* hexagonal Sr2Zn3Al (P-6m2): DFT-r2SCAN volume 26 Å³/atom
* monoclinic Gd3BiO3 (C2/m): DFT-r2SCAN ρ 8.81 g/cm³, energy relative to the most stable decomposition products 8 meV per atom, cohesive energy 6.23 eV atom⁻¹
* beta'-Mo9O26: r²SCAN+U (remark: the magnetic order is undecided) maximum local magnetic moment 0.20 μ_B, magnetization 0.00 T, E(lowest non-FM order) − E(FM) 0.0 meV per magnetic atom
* hexagonal BaSnSi3O9 (P-6c2): DFT-r2SCAN bulk modulus K 119 GPa
* monoclinic NaYMnWO6 (P2_1), start: r²SCAN: spin-polarised G0W0 from r²SCAN r²SCAN-based G₀W₀ offset of the lowest unoccupied d level above the conduction band edge 0.00 eV
* tetragonal MgCdZn2Te4 (I-42m): HSEsol volume 31 Å³/atom
* rhombohedral CdZnSeS (R3m): DFT-r2SCAN volume 24 Å³/atom
* trigonal FeGa2S4: r²SCAN+rVV10 volume 20 Å³/atom; vs expt.: volume = 19.91 Å³/atom (diffraction)
* triclinic Ba2Cu7(AsO4)6 (P-1): r²SCAN+U with independent particles and r²SCAN+U's gap polarization-dependent absorption edge shift 0.22 eV, independent-particle electronic dielectric constant 3.91, absorption coefficient at 589 nm 0.00 per μm, photovoltaic efficiency limit for an absorber thickness of 30 nm 5.37 %
* orthorhombic FeAlTiO5 (Cmc2_1): r²SCAN+U magnetic moment 0.0 μB/atom
* FeSi-type RuSi, temperature: 300, grain: 50, mass of: Si, mass: 72.6: Boltzmann equation in r²SCAN, with Si's mass set to 72.6 relative coherence contribution to the lattice thermal conductivity at 300 K (BTE, r2SCAN, one element's mass changed) 1.51 %, four-phonon scattering fraction for heat-carrying modes at 300 K from the Boltzmann transport equation with r2SCAN and an altered atomic mass for one element 4.1 %, phonon MFP at 50% κL accumulation at 300 K from the r2SCAN BTE with the atomic mass of one element modified 34.9 nm, lattice thermal conductivity along the a axis at 300 K from the Boltzmann transport equation in r2SCAN with the atomic mass of one element changed 11.23 W/m-K, b-axis lattice thermal conductivity at 300 K (BTE, r2SCAN) with the atomic mass of one element changed 11.23 W/m-K, lattice thermal conductivity along the c axis at 300 K (BTE, r2SCAN, one element's mass modified) 11.23 W/m-K
* CaPo (Fm-3m): r²SCAN+rVV10 ρ 6.02 g/cm³, energy relative to the most stable decomposition products -429 meV per atom, cohesive energy 3.96 eV atom⁻¹; vs expt.: density = 6.04 g/cm³ (halite type)
* orthorhombic MgZn2S3 (Cmc2_1): DFT-HSE06 theoretical minimum direct band gap 3.88 eV
* orthorhombic ZnAlON (Pca2_1), temperature: 300: Boltzmann equation in r²SCAN κl,avg at T = 300 K (r²SCAN) 27.8 W/m-K, lattice thermal conductivity along the least conductive direction at 300 K (BTE, r2SCAN) 23.84 W/m-K, max-to-min anisotropy ratio of the phonon thermal conductivity at 300 K from r²SCAN BTE calculations 1.33, average relative linewidth ⟨Γ/ω⟩ at 300 K from the r2SCAN phonon Boltzmann equation 0.82 %, relative coherence contribution to the lattice thermal conductivity at 300 K (BTE, r2SCAN) 0.80 %
* rhombohedral TiNb3O6 (R-3): phonons at Γ and the response to a field (r²SCAN+U) AMSET input static dielectric constant ε0 21.0, ħω_po 66 meV
* rhombohedral Mg3MnO4 (R-3m): r²SCAN+U bulk modulus K 164 GPa